{"formula": "Cd3Hg2S4Se", "sg": "R3m, No. 160", "case": "(11-20) slab, slab thickness = 8.5 Å", "xc": "DFT-PBE", "CBM depth below vacuum [eV]": 4.62}
{"formula": "antifluorite dilithium telluride", "xc": "DFT-PBEsol", "computed widest gap in the density of states around EF [eV]": 2.336, "computed E_gap (HOMO-LUMO) [eV]": 2.336}
{"formula": "cubic calcium metastannate", "measured": "volume = 12.28 Å³/atom (diffraction)", "xc": "DFT (LDA)", "cell volume per atom [Å^3/atom]": 12.6}
{"formula": "L10 PdAu", "xc": "CHGNet 0.3.0 (machine-learned potential)", "cell volume per atom [Å^3/atom]": 16.7}
{"formula": "Mg3Zn2HgO6", "sg": "C2", "case": "(100) surface, 9.8 Å film", "xc": "r2SCAN+SOC", "remark": "doubtful: it includes the strain energy of another functional's geometry", "surface formation energy [J m⁻²]": 1.21}
{"formula": "Ca6As3BrCl2", "sg": "P31m, No. 157", "xc": "PET-OMat-S (machine-learned potential)", "K0 [GPa]": 32}
{"formula": "Ni2GeSi", "sg": "P2_1/m, No. 11", "xc": "MACE-MPA-0 (machine-learned potential)", "cell volume per atom [Å^3/atom]": 12.9}
{"formula": "lithium gallium disulfide", "sg": "Pna2_1, No. 33", "case": "(100) slab, slab thickness = 13.1 Å", "xc": "DFT-PBEsol", "⟨dNN⟩ [angstrom]": 2.278, "film thickness t from the outermost nuclear positions [angstrom]": 11.47, "minimum atomic pair distance r_min [angstrom]": 2.195}